First-principles data

crystal & space group & system & method & remark & result & experimental value \\
\hline
TaNb4VN6 & P-6 & - & BLYP & - & density of states within about 0.4 eV of the Fermi level 0.252 states/eV per atom; energy of mixing from Ta5VN6 and Nb5VN6 in the P-6 structure 1.779 meV/atom & - \\
Cd2HgF6 & P-3m1 & Cu_Cd center, 1 out of 8 & DFT (r2SCAN) & - & net spin moment of the cell 1 μB; largest spin moment on one atom 0.788 μB & - \\
InGaZnO4 (indium gallium zinc oxide) & R3m & neutral F_i center, 28-atom cell, chemical potentials of the pure elements & SevenNet-l3i5 (machine-learned potential) & - & formation energy -0.1 eV & - \\
CoP & Pnma & (001) surface, 10.9 Å film & revPBE & doubtful: it includes the strain energy of another functional's geometry & surface energy 1.2 J/m² & - \\
HfSeTe & P3m1 & 2D form, layer count 2 & optB86b-vdW & - & density of states within about 0.2 eV of the Fermi level 0.196 states/eV per atom & - \\
TiNbGe4 & F222 & - & PET-MAD-S 1.6 (machine-learned potential) & - & lowest optical phonon at the zone centre (negative if imaginary) 97.79 cm⁻¹ & - \\
PdSe (palladium monoselenide) & P63/mmc & (11-20) face, film thickness 3.8 Å & DFT (PBEsol) & - & surface energy 0.5 J/m² & - \\
InAl2P2As(100) slab & Imm2 & film thickness 8.0 Å & DFT (PBEsol) & - & ionization energy 5.4 eV & - \\
B8C4TeSe3 & - & sheet & DFT (PBEsol) & doubtful & ionization energy 3.7 eV & - \\
Ta2Ga3 & P4/m & - & PET-OMat-S (machine-learned potential) & without LO-TO splitting & highest zone-center phonon 231 cm⁻¹ & - \\
ordered Sn0.5Si0.5O2 & C2221 & - & DFT (PBE) & - & calculated band gap 3.0 eV & - \\
α-beryllium dibromide & - & - & r2SCAN+D3(BJ) & - & lattice constant a 5.523 Å; lattice constant b 10.42 Å; lattice constant c 5.521 Å & a = 5.569, b = 10.405, c = 5.543 Å (diffraction, on the paper's own axes) \\